First-principles data

## tetragonal InAu₂Zr₃ (P4/mmm, #123)
PET-MAD-S 1.6 (machine-learned potential) results
remark: without LO-TO splitting
highest optical phonon frequency at Γ: 184 cm-1

## tetragonal MgHg₂Te₃ (I4/mmm, #139)
MACE-MPA-0 (machine-learned potential) results
remark: without LO-TO splitting
highest optical phonon frequency at Γ: 160 cm-1

## rhombohedral SnAg₅ (R32, #155)
PET-OMat-S (machine-learned potential) results
remark: without LO-TO splitting
highest optical phonon frequency at Γ: 152 cm-1

## FeAsP (P2/m)
SevenNet-l3i5 (machine-learned potential) results
remark: without LO-TO splitting
highest optical phonon frequency at Γ: 400 cm-1

## orthorhombic Sc₄GeSe₃ (Cmmm, #65)
HISS results
remark: without LO-TO splitting
highest optical phonon frequency at Γ: 272 cm-1

## Al13C2 (R-3m)
GGA-PBEsol results
remark: without LO-TO splitting
highest optical phonon frequency at Γ: 832 cm-1

## orthorhombic carbon dioxide (Pnma, #62), at 4 GPa
PET-MAD-S 1.6+D3(BJ) (machine-learned potential) results
remark: without LO-TO splitting
highest optical phonon frequency at Γ: 2366 cm-1
experiment: CO2 (alpha-CO2 (cubic), Pa-3): highest zone-centre phonon = 2344 cm⁻¹ (film, 65 K, infrared transmission spectroscopy)

## trigonal GaInBi₂C₂O₂ (P3m1, #156)
GGA-PBEsol results
remark: without LO-TO splitting
highest optical phonon frequency at Γ: 576 cm-1

## trigonal AgLiNaF₆ (P3̄1c, #163)
SevenNet-l3i5 (machine-learned potential) results
remark: without LO-TO splitting
highest optical phonon frequency at Γ: 503 cm-1

## tetragonal ZnMg₂Ge₂O₇ (P4̄2₁m, #113)
rigid-ion Morse (force field) results
remark: without LO-TO splitting
highest optical phonon frequency at Γ: 992 cm-1

## monoclinic Hg₂Sn₂SeTe₃ (C2/m, #12)
PET-MAD-S 1.6 (machine-learned potential) results
remark: without LO-TO splitting
highest optical phonon frequency at Γ: 122 cm-1

## monoclinic PdPt₃Hf₄ (Pm, #6)
SevenNet-0 (machine-learned potential) results
remark: without LO-TO splitting
highest optical phonon frequency at Γ: 143 cm-1

## rhombohedral LuCsCl₂Br₂ (R3m, #160)
MACE-MPA-0 (machine-learned potential) results
remark: without LO-TO splitting
highest optical phonon frequency at Γ: 235 cm-1

## cubic GaFeMnV (F4̄3m, #216)
PET-OMat-S (machine-learned potential) results
remark: without LO-TO splitting
highest optical phonon frequency at Γ: 266 cm-1

## triclinic C₆H₄ClNO₂ (P1, #1), at 4 GPa
r2SCAN+D3(BJ) results
remark: without LO-TO splitting
highest optical phonon frequency at Γ: 3249 cm-1

## tetragonal Al₂Mn₂Ba (I4/mmm, #139)
HSE results
remark: without LO-TO splitting
highest optical phonon frequency at Γ: 260 cm-1